First-principles data

crystal, space group, case, experiment, functional, remark, result
MgCdHgS3, Cm, "Zn substituting for Hg (site 2 of 2), 1 in 4", -, hybrid DFT (HSE06), -, calculated widest DOS gap near the Fermi level EF 2.217 eV; calculated HOMO-LUMO gap 2.217 eV
Zn3S2Se, Pm, "Cd substituting for Zn (site 4 of 6), 1 in 12", -, hybrid DFT (HSE06), -, calculated widest DOS gap near the Fermi level EF 2.761 eV; calculated HOMO-LUMO gap 2.761 eV
InGaF6, "P-31c, No. 163", "neutral H interstitial (H_i), supercell of 48 atoms", -, hybrid DFT (HSE06), -, calculated widest DOS gap near the Fermi level EF 6.513 eV; calculated HOMO-LUMO gap 0.000 eV
beta-platinic oxide, "Pnnm, No. 58", -, "PtO2 (P-3m1): band gap = 1.3 eV (film, optical)", evGW0@r²SCAN, "doubtful: the step to a band edge, which was taken from another method's bands, may not hold here", calculated widest DOS gap near the Fermi level EF 1.521 eV; calculated HOMO-LUMO gap 1.521 eV
YBiO3, C2/c, "Zr substituting for Bi, 1 in 8", "YBiO3 (defective fluorite-type cubic, Fm-3m): smallest direct gap = 3.6 eV (film, spectroscopic ellipsometry and optical transmission)", DFT-LDA, -, calculated widest DOS gap near the Fermi level EF 1.968 eV; calculated HOMO-LUMO gap 0.000 eV
In3AlP2As2, "Amm2, No. 38", "substitutional Sn impurity at the In site (SnIn) (site 2 of 2), substituted fraction x = 1/12", -, rev-vdW-DF2, -, calculated widest DOS gap near the Fermi level EF 0.266 eV; calculated HOMO-LUMO gap 0.000 eV
rutile tin(IV) oxide, -, "substitutional Mg impurity at the Sn site (MgSn), substituted fraction x = 1/8", SnO2 (P42/mnm): band gap = 3.6 eV (n-type), hybrid DFT (HSE06), -, calculated widest DOS gap near the Fermi level EF 2.452 eV; calculated HOMO-LUMO gap 0.000 eV
SrHOBr, "P63mc, No. 186", "substitutional Cl impurity at the O site (ClO), substituted fraction x = 1/8", -, hybrid DFT (HSE06), -, calculated widest DOS gap near the Fermi level EF 3.221 eV; calculated HOMO-LUMO gap 3.221 eV; total magnetic moment per cell 1 μ_B
LaYO3 (lanthanum yttriate), "P-6m2, No. 187", -, -, optB88-vdW, -, calculated widest DOS gap near the Fermi level EF 1.782 eV; calculated HOMO-LUMO gap 1.782 eV
Mo3S3Se2Te, "P1, No. 1", -, -, HSE06+D3(BJ), -, calculated widest DOS gap near the Fermi level EF 1.321 eV; calculated HOMO-LUMO gap 1.321 eV
WMoSe4, "P-6m2, No. 187", -, "Mo0.5W0.5Se2 (monolayer, P63/mmc): optical gap = 1.57 eV (monolayer, 300 K, photoluminescence)", r²SCAN+rVV10, -, calculated widest DOS gap near the Fermi level EF 1.064 eV; calculated HOMO-LUMO gap 1.064 eV
wurtzite zinc telluride, -, "substitutional Hg impurity at the Zn site (HgZn), substituted fraction x = 1/18", "ZnTe (P63mc): band gap = 2.3 eV (nanostructure, micro-photoluminescence of single nanowires at room temperature)", HISS, -, calculated widest DOS gap near the Fermi level EF 2.470 eV; calculated HOMO-LUMO gap 2.470 eV
4H-SnS2, P63mc, -, "band gap = 2.22 eV (4-layer polytype, optical absorption)", HSE06+D3(BJ), -, calculated widest DOS gap near the Fermi level EF 2.017 eV; calculated HOMO-LUMO gap 2.017 eV
ε-indium(II) selenide, -, "substitutional Cd impurity at the Se site (CdSe) (site 1 of 2), substituted fraction x = 1/16", "undoped InSe (P-6m2): band gap = 1.31 eV (4 K, near-band-edge photoluminescence peak)", rVV10, -, calculated widest DOS gap near the Fermi level EF 0.378 eV; calculated HOMO-LUMO gap 0.057 eV
GeTi3O8, "P2/m, No. 10", "substitutional H impurity at the O site (HO) (site 1 of 4), x_H = 6.25%", -, HSE03, -, calculated widest DOS gap near the Fermi level EF 2.215 eV; calculated HOMO-LUMO gap 0.000 eV
MgZnO2, "P3m1, No. 156", -, "MgZnO2 (alloy, P63mc): band gap = 4.5 eV (film)", DFT (PBEsol), -, calculated widest DOS gap near the Fermi level EF 1.501 eV; calculated HOMO-LUMO gap 1.501 eV
Mg2Cd2Se3Te, "C2, No. 5", "substitutional Cu impurity at the Cd site (CuCd), substituted fraction x = 1/8", -, hybrid DFT (HSE06), -, calculated widest DOS gap near the Fermi level EF 1.381 eV; calculated HOMO-LUMO gap 0.780 eV; total magnetic moment per cell 1 μ_B; maximum atom-resolved spin moment 0.388 μ_B
HfZr2Pt4Sb4, Fmm2, "Cu substituting for Pt, 1 in 12", -, DFT (PBEsol), -, calculated widest DOS gap near the Fermi level EF 0.713 eV; calculated HOMO-LUMO gap 0.000 eV
Sc6InN7, "R-3, No. 148", -, -, DFT (r2SCAN), -, calculated widest DOS gap near the Fermi level EF 1.048 eV; calculated HOMO-LUMO gap 1.048 eV
In2Ga4N5As, "P3, No. 143", "neutral In self-interstitial (In_i), supercell of 36 atoms", -, r²SCAN+D3(BJ), -, calculated widest DOS gap near the Fermi level EF 0.293 eV; calculated HOMO-LUMO gap 0.000 eV
CN, "Pnnm, No. 58", -, -, GW (G0W0 from PBEsol), -, calculated widest DOS gap near the Fermi level EF 5.552 eV; calculated HOMO-LUMO gap 5.552 eV
In3Al5N8, Cm, "neutral In vacancy (site 3 of 3), 48-atom cell", -, DD-r²SCANH, doubtful, calculated widest DOS gap near the Fermi level EF 1.623 eV
akimotoite (magnesium metasilicate), "R-3, No. 148", "substitutional Sb impurity at the Si site (SbSi), substituted fraction x = 1/8", "undoped MgSiO3 (enstatite, Pbca): band gap = 8.8 eV (300 K, normal-incidence specular reflectance)", PBE0, -, calculated widest DOS gap near the Fermi level EF 3.494 eV; calculated HOMO-LUMO gap 2.281 eV; total magnetic moment per cell 1 μ_B; maximum atom-resolved spin moment 0.367 μ_B
La2LuScO6, "P-6m2, No. 187", "substitutional Y impurity at the Lu site (YLu), substituted fraction x = 1/4", -, DD-PBE0, -, calculated widest DOS gap near the Fermi level EF 5.599 eV; calculated HOMO-LUMO gap 5.599 eV